## alpha-CdSO4 [Pmn21], (100) surface, 6.6 Å film
HSE results
calculated smallest valence-to-conduction band gap at the same k-point: 5.014 eV

## (010) Ge1 Si7 surface [#35], 14.2 Å film with H-terminated surfaces
HSE06@PBE results
calculated smallest valence-to-conduction band gap at the same k-point: 1.335 eV

## Bi1 Ge1 Sb1 Te4 [#160], atomically thin sheet, 2-layer
optB86b-vdW results
calculated smallest valence-to-conduction band gap at the same k-point: 0.600 eV
measured: bulk Bi1 Ge1 Sb1 Te4 (trigonal, R-3m): band gap = 0.2 eV

## (101̄0) Ca1 Mg1 S2 surface [#166], 4.5 Å thick
HSEsol results
calculated smallest valence-to-conduction band gap at the same k-point: 3.120 eV

## rock-salt ScN [Fm-3m], (001) surface, 20.3 Å film
r²SCAN results
calculated smallest valence-to-conduction band gap at the same k-point: 0.311 eV
measured: bulk ScN (rock-salt, Fm-3m): smallest direct gap = 2.1 eV

## (010) Au1 Cs2 Cu1 O2 surface [#12], 11.6 Å thick
r²SCANh results
calculated smallest valence-to-conduction band gap at the same k-point: 1.791 eV

## Al2 Ge2 S5 [#164], atomically thin sheet, thickness 1 layer
GGA-PBEsol results
remark: doubtful: the gap is so narrow that the bands may be crossed or inverted
calculated smallest valence-to-conduction band gap at the same k-point: 0.995 eV

## (112̄0) Cu1 S2 Sc1 surface [#156], 5.6 Å thick
GGA-PBE results
calculated smallest valence-to-conduction band gap at the same k-point: 1.102 eV
measured: bulk Cu1 S2 Sc1 (P3m1): smallest direct gap = 2.3 eV (optical absorption)

## SnGeSeTe [R3m], (010) surface, 8.4 Å film
HSE results
calculated smallest valence-to-conduction band gap at the same k-point: 1.104 eV

## (100) H1 In1 O2 surface [#31], 8.2 Å thick
HSE06@PBE results
calculated smallest valence-to-conduction band gap at the same k-point: 3.130 eV
measured: H1 In1 O2 (Pmn21): optical gap = 3.7 eV (at an unstated temperature, by diffuse reflectance, on a powder)

## zinc germanate (Zn₂GeO₄) [#122], (110) face, 7.6 Å thick
HSE06@PBE results
calculated smallest valence-to-conduction band gap at the same k-point: 4.062 eV
measured: bulk Zn2GeO4 (R-3): band gap = 4.68 eV

## (112̄0) Hg1 Se2 Zn1 surface [#160], 8.3 Å thick
HSE results
calculated smallest valence-to-conduction band gap at the same k-point: 1.929 eV

## Ge2 S1 Se1 [#26], atomically thin sheet, 4-layer
HSE06@PBE results
calculated smallest valence-to-conduction band gap at the same k-point: 1.551 eV
measured: bulk Ge2 S1 Se1 (alloy, Pnma): smallest direct gap = 1.38 eV (polarised absorption and photoreflectance)

## low cristobalite (silica), (100) face, 7.6 Å thick
GGA-PBEsol results
calculated smallest valence-to-conduction band gap at the same k-point: 5.625 eV
measured: bulk SiO2 (P42/mnm): optical gap = 8.75 eV (single crystal, 290 K, optical absorption threshold)

## gallium niobate (GaNbO₄) [#12], (100) face, 11.9 Å thick
RPBE results
calculated smallest valence-to-conduction band gap at the same k-point: 3.435 eV

## (100) t-zirconia surface, 9.0 Å thick
GLLB-SC results
calculated smallest valence-to-conduction band gap at the same k-point: 5.929 eV
measured: ZrO2 (tetragonal, P42/nmc): smallest direct gap = 5.87 eV (film, nanostructure, 5 nm layers in Al2O3 nanolaminate, Al2O3 absorption subtracted, optical transmission and reflection)

## SnBi2Se2Te2 [R3m], sheet, 1 layer
HSE results
calculated smallest valence-to-conduction band gap at the same k-point: 0.615 eV

## PbCdS2 [R-3m], (11-20) surface, 6.0 Å film
HSE06@PBE results
calculated smallest valence-to-conduction band gap at the same k-point: 1.145 eV

## CsBSe3 [P21/c]
GGA-PBE results
calculated smallest valence-to-conduction band gap at the same k-point: 1.789 eV

## ilmenite CdSnO3 [R-3], (11-20) surface, 11.0 Å film
GGA-PBE results
calculated smallest valence-to-conduction band gap at the same k-point: 1.139 eV
measured: bulk CdSnO3 (ilmenite, R-3): band gap = 3.07 eV

## SiGeN2O [P21], (100) surface, 9.5 Å film
HSE06@PBE results
calculated smallest valence-to-conduction band gap at the same k-point: 4.730 eV

## indium monoselenide (InSe) [#160], atomically thin sheet, 2-layer
PBE0@PBE results
calculated smallest valence-to-conduction band gap at the same k-point: 2.359 eV
measured: bulk InSe (rhombohedral, R3m): smallest direct gap = 1.35 eV

## S1 Se1 Zn2 [#160]
HSE06@PBE results
calculated smallest valence-to-conduction band gap at the same k-point: 2.382 eV

## (010) Ge1 O4 Sn1 surface [#65], 13.3 Å thick
LDA results
calculated smallest valence-to-conduction band gap at the same k-point: 0.830 eV

## As2 In5 P3 [#160]
GGA-PBEsol results
remark: doubtful: the gap is so narrow that the bands may be crossed or inverted
calculated smallest valence-to-conduction band gap at the same k-point: 0.070 eV
measured: As2 In5 P3 (alloy, F-43m): band gap = 0.93 eV (film, 4 K, photoluminescence)

## (110) NaCl-type lithium iodide surface, 4.3 Å thick
r²SCAN+D3(BJ) results
calculated smallest valence-to-conduction band gap at the same k-point: 4.611 eV
measured: bulk LiI (Fm-3m): optical gap = 5.94 eV (lowest exciton peak)

## (101̄0) wurtzite aluminum phosphide surface [#186], 10.0 Å thick
HSE06@PBE results
calculated smallest valence-to-conduction band gap at the same k-point: 2.743 eV
measured: bulk AlP (phase not stated): smallest direct gap = 3.62 eV (77 K)

## Al2 Ga1 Sb3 [#44]
GGA-PBE results
calculated smallest valence-to-conduction band gap at the same k-point: 0.694 eV

## wurtzite ZnO [P63mc]
HSE06@PBE results
calculated smallest valence-to-conduction band gap at the same k-point: 2.566 eV
measured: band gap = 3.37 eV (wurtzite, bulk)

## GeBi2Te4 [R-3m], sheet, 2 layers
HSEsol results
calculated smallest valence-to-conduction band gap at the same k-point: 0.946 eV
measured: bulk GeBi2Te4 (R-3m): band gap = 0.2 eV (0 K)

## (001) B1 cesium iodide surface, 11.4 Å thick
HSE results
calculated smallest valence-to-conduction band gap at the same k-point: 4.905 eV
measured: bulk CsI (Pm-3m): band gap = 6.2 eV

## Ga2 Se1 Te1 [#160]
PBE0@PBE results
calculated smallest valence-to-conduction band gap at the same k-point: 1.308 eV
measured: GaTe0.5Se0.5 (alloy, monoclinic, C2/m): band gap = 1.8 eV (nanostructure, photoluminescence)